Computed values

r2SCAN gives a Nb dopant on a Ta site in TaNi$_6$Ga [P4/mmm] (site fraction 1/4) an a-axis length of 3.599 Å, a cell length c of 7.112 Å, an average nearest-neighbor distance at the 12-coordinate dopant site of 2.547 Å and an atomic volume change ΔΩ/Ω$_0$ of 0.043 %.
r2SCAN gives an Al dopant on a Ge site in Ti$_2$Co$_3$Ge [P6$_3$/mmc] (site fraction 1/6) an a-axis length of 4.823 Å, a cell length c of 7.429 Å, an average nearest-neighbor distance at the 6-coordinate dopant site of 2.355 Å and an atomic volume change ΔΩ/Ω$_0$ of 0.134 %.
r2SCAN gives a Rh dopant on a Si site in chalcopyrite-type zinc silicon diphosphide (Rh doping level: 25%) an a-axis length of 5.367 Å, a cell length c of 10.47 Å, an average nearest-neighbor distance at the 4-coordinate dopant site of 2.257 Å and an atomic volume change ΔΩ/Ω$_0$ of -0.065 %.
r2SCAN gives In5GaAs4Sb2 [Pmm2] an a-axis length of 4.374 Å, a cell parameter along the b axis of 4.382 Å and a cell length c of 18.56 Å.
r2SCAN predicts that I substituting for Se in ScSe [P-6m2] (1 in 18) has an a-axis length of 3.677 Å, a cell length c of 3.571 Å, an average nearest-neighbor distance at the 6-coordinate dopant site of 2.916 Å and an atomic volume change ΔΩ/Ω$_0$ of 1.271 %.
r2SCAN gives Ti$_4$VIr$_3$ [I4/mmm] an a-axis length of 4.355 Å, a cell length c of 12.37 Å, a volumetric mass density of 11.60 g/cm³, a nearest-neighbor distance averaged over all atoms of 2.657 Å and a minimum atomic pair distance r$_{min}$ of 2.646 Å.
r2SCAN gives La$_5$Ga$_2$ [Ibam] an a-axis length of 8.147 Å, a cell parameter along the b axis of 15.28 Å, a cell length c of 6.835 Å, a volumetric mass density of 6.512 g/cm³, a nearest-neighbor distance averaged over all atoms of 3.205 Å and a minimum atomic pair distance r$_{min}$ of 3.138 Å.
r2SCAN gives an As dopant on a Sn site in AZTS [I$\bar{4}$2m] (site fraction 1/4) an a-axis length of 5.469 Å, a cell length c of 12.15 Å, an average nearest-neighbor distance at the 4-coordinate dopant site of 2.354 Å and an atomic volume change ΔΩ/Ω$_0$ of -0.877 %.
r2SCAN gives Au substituting for Ag in LaAg3Al2 [P6/mmm] (16.7% Au) an a-axis length of 5.792 Å, a cell length c of 4.197 Å, an average nearest-neighbor distance at the 8-coordinate dopant site of 2.753 Å and an atomic volume change ΔΩ/Ω$_0$ of -0.133 %.
r2SCAN gives Se substituting for Te (site 2 of 3) in a sheet of Mo2STe3 (1 in 18) an a-axis length of 3.451 Å, a cell parameter along the b axis of 5.963 Å, a thickness excluding van der Waals radii of 3.743 Å, an average nearest-neighbor distance at the 3-coordinate dopant site of 2.539 Å and a relative change in area per atom of -0.588 %.
When UH2O4 (Cmce) is measured, a = 4.242, b = 10.302, c = 6.868 Å (single crystal, single-crystal X-ray diffraction, on the paper's own axes). r2SCAN gives UH2O4 [Cmce, #64] an a-axis length of 4.231 Å, a cell parameter along the b axis of 10.31 Å and a cell length c of 6.898 Å.
r2SCAN predicts that a Hf dopant on a Sc site (site 1 of 2) in YSc$_4$AlN$_6$ [C2/m] (site fraction 1/16) has an a-axis length of 10.04 Å, a cell parameter along the b axis of 4.548 Å, a cell length c of 6.381 Å, an average nearest-neighbor distance at the 6-coordinate dopant site of 2.237 Å and an atomic volume change ΔΩ/Ω$_0$ of -0.060 %.
r2SCAN predicts that InGaPSb [I2$_1$2$_1$2$_1$] has an a-axis length of 5.993 Å, a cell parameter along the b axis of 6.015 Å and a cell length c of 11.99 Å.
r2SCAN predicts that a Ta dopant on a W site in Ca$_2$FeWO$_6$ [R3] (site fraction 1/4) has an a-axis length of 5.517 Å, a cell length c of 13.42 Å, an average nearest-neighbor distance at the 6-coordinate dopant site of 1.985 Å and an atomic volume change ΔΩ/Ω$_0$ of 0.992 %.
HSE06 predicts that La$_2$WO$_6$ [P2$_1$/c] has an a-axis length of 5.640 Å, a cell parameter along the b axis of 6.103 Å and a cell length c of 9.487 Å.
r2SCAN predicts that V$_3$Cr$_3$Mn$_2$ [Pmmm] has an a-axis length of 4.031 Å, a cell parameter along the b axis of 4.054 Å and a cell length c of 5.714 Å.
r2SCAN gives VAl$_4$O$_7$ [Cmcm] an a-axis length of 12.79 Å, a cell parameter along the b axis of 7.149 Å and a cell length c of 5.988 Å.
r2SCAN gives Pd substituting for Si in C54 TiSi2 [Fddd] (1 in 24) an a-axis length of 4.794 Å, a cell parameter along the b axis of 8.241 Å, a cell length c of 8.574 Å, an average nearest-neighbor distance at the 10-coordinate dopant site of 2.676 Å and an atomic volume change ΔΩ/Ω$_0$ of 1.137 %.
r2SCAN+D3(BJ) predicts that Hf4VS8Se2 [Cm] has an a-axis length of 22.09 Å, a cell parameter along the b axis of 3.621 Å, a cell length c of 8.551 Å, a volumetric mass density of 5.897 g/cm³, a nearest-neighbor distance averaged over all atoms of 2.493 Å and an angle between the a and c axes of the conventional cell of 103.8 °.
r2SCAN gives Fe substituting for Ta in A15 Ta3Au [Pm-3n] (1 in 24) an a-axis length of 5.194 Å, an average nearest-neighbor distance at the 14-coordinate dopant site of 2.994 Å and an atomic volume change ΔΩ/Ω$_0$ of -0.930 %.
r2SCAN gives a Zn dopant on an Al site in Cu$_7$Al [Fm$\bar{3}$m] (site fraction 1/4) an a-axis length of 7.218 Å, an average nearest-neighbor distance at the 12-coordinate dopant site of 2.552 Å and an atomic volume change ΔΩ/Ω$_0$ of -0.289 %.
r2SCAN predicts that a Mg dopant on an Ag site in Ag$_2$SnSSe$_2$ [Cm] (site fraction 1/12) has an a-axis length of 7.334 Å, a cell parameter along the b axis of 12.57 Å, a cell length c of 6.949 Å, an average nearest-neighbor distance at the 4-coordinate dopant site of 2.573 Å and an atomic volume change ΔΩ/Ω$_0$ of 0.346 %.
r2SCAN+D3(BJ) gives Ru substituting for Ga (site 2 of 2) in γ-GaSe [R3m] (1 in 14) an a-axis length of 3.762 Å, a cell length c of 23.89 Å, an average nearest-neighbor distance at the 4-coordinate dopant site of 2.397 Å and an atomic volume change ΔΩ/Ω$_0$ of -0.508 %.
r2SCAN+D3(BJ) gives Mo$_2$S$_3$Te [P$\bar{3}$m1] an a-axis length of 3.254 Å and a cell length c of 25.62 Å.
Experimentally, NaTmS2 (R-3m) has a = 3.916, c = 19.767 Å (293 K, diffraction). PBEsol predicts that NaTmS2 [R-3m] has an a-axis length of 3.908 Å, a cell length c of 19.60 Å, a volumetric mass density of 4.918 g/cm³, a nearest-neighbor distance averaged over all atoms of 2.740 Å and a minimum atomic pair distance r$_{min}$ of 2.691 Å.
r2SCAN gives Li2InGaS4 [I-4] an a-axis length of 5.640 Å and a cell length c of 10.76 Å.
r2SCAN gives a Cs dopant on a Ba site in orthorhombic barium metatitanate (site fraction 1/8) an a-axis length of 3.957 Å, a cell parameter along the b axis of 5.766 Å, a cell length c of 5.808 Å, an average nearest-neighbor distance at the 12-coordinate dopant site of 2.942 Å and an atomic volume change ΔΩ/Ω$_0$ of 1.747 %.
r2SCAN gives a Se dopant on an I site in vacancy-ordered double perovskite cesium hexaiodotellurate(IV) (site fraction 1/24) an a-axis length of 11.85 Å, an avg. dopant–NN distance of 2.478 Å and an atomic volume change ΔΩ/Ω$_0$ of -1.318 %.
r2SCAN+D3(BJ) predicts that Li2HOCl [P4mm] has an a-axis length of 3.874 Å, a volumetric mass density of 1.989 g/cm³, a nearest-neighbor distance averaged over all atoms of 1.667 Å and an average spacing between neighboring layers of 3.691 Å.
r2SCAN gives a Sc dopant on a Nb site in Heusler NbCo$_2$Al (site fraction 1/8) an a-axis length of 5.937 Å, an average nearest-neighbor distance at the 8-coordinate dopant site of 2.627 Å and an atomic volume change ΔΩ/Ω$_0$ of 0.121 %.
Experimentally, RuO2 (P42/mnm) has a = 4.52, c = 3.12 Å (C4 (rutile) type). r2SCAN gives rutile ruthenia an a-axis length of 4.480 Å and a cell length c of 3.107 Å.
r2SCAN gives La$_4$Pd$_2$Ag$_5$ [P$\bar{1}$] an a-axis length of 3.977 Å, a cell parameter along the b axis of 7.502 Å and a cell length c of 9.238 Å.